Computed values

PET-MAD-S 1.6 (machine-learned potential) run on In2Ga3AlP6 [Cm, No. 8], -0.8% (100) biaxial strain finished: volume per atom = 21.8 Å3/atom
LAK run on Mg4VN4 [P-43m] finished: magnetic moment per atom = 0.11 μB per atom
DFT (PBEsol) run on NbO2 [I4_1/amd, No. 141], +1% uniaxial strain parallel to [110] finished: D(E) averaged from about 0.2 eV below to about 0.2 eV above E_F = 0.250 states/eV per atom, strain energy = 0.818 meV per atom, σ (uniaxial, tension positive) = 2.384 GPa
DFT-LDA run on VSe2 [P-3m1, No. 164], at the lattice parameters of HfSe2 finished: calculated bandgap energy = 0.00 eV
r2SCAN+D3(BJ) run on Ga4TeSeS2, sheet, +1% biaxial strain in its plane finished: conduction-band effective mass = 0.21 m_0
RPBE run on Tl6AsSbO6 [Cm, No. 8], 3 GPa finished: calculated bandgap energy = 1.25 eV
DFT (PBE) run on AgGaSeTe [P4/mmm, No. 123] (remark: without LO-TO splitting) finished: top zone-centre optical mode = 149 cm^-1
SevenNet-0 (machine-learned potential) run on Pb2TiTaO6 [P4/mmm], at 12 GPa finished: volume per atom = 12.4 Å3/atom
DFT-LDA run on Li2Ca [Fd-3m, No. 227] finished: volume per atom = 25.6 Å3/atom; vs experimental value: volume 28.94 Å³/atom (diffraction)
DFT-LDA run on t-Se, +6.75% shear, axes [1-100] and [0001] (remark: without LO-TO splitting) finished: top zone-centre optical mode = 205 cm^-1; vs experimental value: unstrained Se (P3221): highest zone-centre phonon 237 cm⁻¹ (Raman-active A1 mode)
SevenNet-0 (machine-learned potential) run on Sn6PbSi3 [Cm, No. 8] (remark: without LO-TO splitting) finished: top zone-centre optical mode = 396 cm^-1
DFT (PBEsol) run on ordered In0.25Al0.75P0.5As0.5 [Pmm2, No. 25] finished: lattice parameter along the a axis = 4.006 angstrom, b-axis lattice constant = 4.019 angstrom, unit cell dimension c = 11.34 angstrom, ρ_calc = 3.707 g/cm3, mean nearest-neighbour distance = 2.425 angstrom, shortest Al nearest-neighbour distance = 2.386 angstrom
DFT (PBEsol) run on In5GaSb3As3 [Cm, No. 8] finished: ΔE_f = -0.12 eV per atom
TPSS run on GeSb2Se2Te2, sheet, +0.75% biaxial strain in its plane finished: conduction-band effective mass = 0.13 m_0
PET-OMat-S (machine-learned potential) run on Gd2Au2GaBi [P-6m2, No. 187] finished: G_H = 28.56 GPa, Young's modulus (Voigt–Reuss–Hill average) = 74.22 GPa, elastic modulus C11 = 129.6 GPa, elastic modulus C12 = 69.11 GPa, elastic modulus C13 = 42.16 GPa, elastic modulus C33 = 57.27 GPa
GFN1-xTB (tight binding) run on Ti [P6/mmm] finished: G_H = 41.72 GPa, Young's modulus (Voigt–Reuss–Hill average) = 114.2 GPa, elastic modulus C11 = 239.3 GPa, elastic modulus C12 = 132.5 GPa, elastic modulus C13 = 80.05 GPa, elastic modulus C33 = 244.6 GPa; vs experimental value: shear modulus 60 GPa (polycrystal, resonant ultrasound), Young's modulus 152 GPa (polycrystal, resonant ultrasound), C11 178.9 GPa (300 K, measured polycrystal stiffness), C12 90.2 GPa (300 K, measured polycrystal stiffness), C13 60.8 GPa (300 K, measured polycrystal stiffness), C33 228.4 GPa (300 K, measured polycrystal stiffness)
PBE+D3 run on ordered In0.5Ga0.5Sb [P3m1, No. 156], uniaxial strain ∥ [11-20]: +2%, transverse dimensions constant finished: strain energy = 3.083 meV per atom, σ (uniaxial, tension positive) = 1.458 GPa
DFT (PBE) run on TiSiC2 [Cm], at 6 GPa finished: volume per atom = 11.5 Å3/atom
PW91 run on Ru2Al9 [P2_1/c, No. 14] finished: D(E) averaged from about 0.4 eV below to about 0.4 eV above E_F = 0.373 states/eV per atom
rev-vdW-DF2 run on Ag2Ga [P-62m, No. 189] finished: volume per atom = 17.1 Å3/atom
DFT (PBEsol) run on ordered HgS0.5Se0.5 [P-4m2, No. 115], +1% (001) biaxial strain (remark: doubtful: it includes the strain energy of another functional's geometry) finished: strain energy = 3.509 meV per atom
r2SCAN meta-GGA run on delta-TiN finished: D(E) averaged from about 0.2 eV below to about 0.2 eV above E_F = 0.411 states/eV per atom, Fermi velocity averaged over the Fermi surface = 7.252 10⁵ m/s, G_H = 200.0 GPa, Young's modulus (Voigt–Reuss–Hill average) = 490.8 GPa, elastic modulus C11 = 619.5 GPa, elastic modulus C12 = 139.9 GPa; vs experimental value: shear modulus 176.2 GPa, Young's modulus 450 GPa (298 K), C11 631 GPa (cubic), C12 171 GPa (cubic)
DFT (PBEsol) run on Bi2MnFeO6 [R3, No. 146], -3% (0001) biaxial strain finished: lattice parameter along the a axis = 5.327 angstrom, unit cell dimension c = 13.93 angstrom, ρ_calc = 9.089 g/cm3, mean nearest-neighbour distance = 2.005 angstrom, shortest O nearest-neighbour distance = 1.899 angstrom, maximum first-shell O–neighbour separation r_max = 2.040 angstrom
DFT (PBE) run on ordered Hf0.5Zr0.5Sn2S6, sheet, +1% uniaxial strain along the shortest lattice vector finished: conduction-band effective mass = 0.67 m_0